Simulation summary

Calculations on monoclinic LiNi8Ga3O16 (C2) with r²SCAN+U yield a theoretical VBM–CBM gap of 0.00 eV.
With r2SCAN, we obtain for orthorhombic ordered CoSn1.75Ge0.25 (Amm2) a theoretical VBM–CBM gap of 0.00 eV.
Calculations on tetragonal RuNbO4 (P-421m) with r2SCAN yield a theoretical VBM–CBM gap of 0.10 eV.
Calculations on CsLiSe (P4/nmm) with r²SCAN+rVV10 yield a theoretical VBM–CBM gap of 2.69 eV.
With r2SCAN, we obtain for rhombohedral Ru8PdPt (R3m) a theoretical VBM–CBM gap of 0.00 eV.
Calculations on orthorhombic Si3Se2S4 (Ibam) with HSE06 yield a theoretical VBM–CBM gap of 3.09 eV.
With HSE06, we obtain for trigonal SrCu2SiS4 (P3121) a theoretical VBM–CBM gap of 3.29 eV. When SrCu2SiS4 (P3121) is measured, the band gap is 3.04 eV (powder, 295 K, diffuse reflectance).
With HSE06, we obtain for tetragonal Sr2MnTiO6 (P4/mmm) a theoretical VBM–CBM gap of 2.37 eV.
With HSE06, we obtain for triclinic NaHg11Zn5RuO18 (P1) a theoretical VBM–CBM gap of 1.61 eV.
Calculations on Al24SnGe4TcO48 (C2/m) with HSE06 yield a theoretical VBM–CBM gap of 3.03 eV.
Calculations on tetragonal Na26Li2Mg24RhBi25 (P4) with r²SCAN+rVV10 yield a theoretical VBM–CBM gap of 0.39 eV.
Calculations on rhombohedral Ba16OTe15 (R3m) with r²SCAN+rVV10 yield a theoretical VBM–CBM gap of 2.03 eV.
With HSE06, we obtain for trigonal Cu2GaAlO4 (P-3m1) a theoretical VBM–CBM gap of 2.87 eV. Experimentally, CuAl0.5Ga0.5O2 (alloy, R-3m) has a band gap of 2.84 eV (optical absorption).
Calculations on trigonal NaLiSc2Te4 (P-3m1) with HSE06 yield a theoretical VBM–CBM gap of 1.31 eV.
Calculations on tetragonal ZnIn2SnAs4 (I-42m) with HSE06 yield a theoretical VBM–CBM gap of 0.49 eV.
Calculations on Ba4AgGa6AsSe10S6 (Pm) with r2SCAN yield a theoretical VBM–CBM gap of 1.26 eV.